Formula & Symmetry & System & Method & Net magnetic moment [μB/atom] & measured \\
\hline
monoclinic H₄NiO₂BrCl & Cm, #8 & - & PBE & 0.22 & - \\
orthorhombic sodium yttrium manganese oxide NaYMn₂O₆ & Pmn2₁, #31 & - & PBE+U & 0.60 & - \\
L10 NiFe & P4/mmm & started as P4/mmm & LDA & 1.60 & Fe0.5Ni0.5 (alloy, Fm-3m): saturation moment per atom = 1.69 μB (experimental value quoted from Swartzendruber et al.) \\
cubic vanadium nickel silicide VNiSi & F-43m, #216 & - & AM05 & 0.31 & - \\